Ti2SiO6 (C2, no. 5), [001] axis strained uniaxially by -2% | rigid-ion Morse (force field) | mean atomic volume: 16.2 Å^3/atom
WVO5 (I4mm, no. 107) | PET-OMat-S (machine-learned potential) | mean atomic volume: 17.5 Å^3/atom
Al2SeS (P-6m2) | MACE-MPA-0+D3(BJ) (machine-learned potential) | mean atomic volume: 22.8 Å^3/atom
VNbRu2N4 (Cm, no. 8), biaxially strained by +1.2% in the (001) plane | PBE | mean atomic volume: 10.2 Å^3/atom
Bi2Sr2CaCu2O8 (I4/mmm), at 1.5 GPa | PBE+D3(BJ) | mean atomic volume: 14.1 Å^3/atom
fcc Ba | PBEsol | mean atomic volume: 58.9 Å^3/atom; vs expt.: Ba (Im-3m): volume = 62.50 Å³/atom (5 K, diffraction)
AlIn2Sc4N7 (R3m, no. 160) | PET-OMat-S (machine-learned potential) | mean atomic volume: 11.5 Å^3/atom
AuLa (Cmcm, no. 63), biaxially strained by +1% in the (001) plane | vdW-DF2 | mean atomic volume: 30.5 Å^3/atom
Ni2PtVSi4 (Pm, no. 6) | PBEsol | mean atomic volume: 13.6 Å^3/atom
ZnCd3Pb2Se6 (P4/mmm, no. 123), under 1 GPa pressure | r2SCAN | mean atomic volume: 24.2 Å^3/atom
GaScSe2Te (R3m, no. 160) | PBE+D3(BJ) | mean atomic volume: 24.2 Å^3/atom
TiPtSi (Pnma) | PBEsol | mean atomic volume: 14.5 Å^3/atom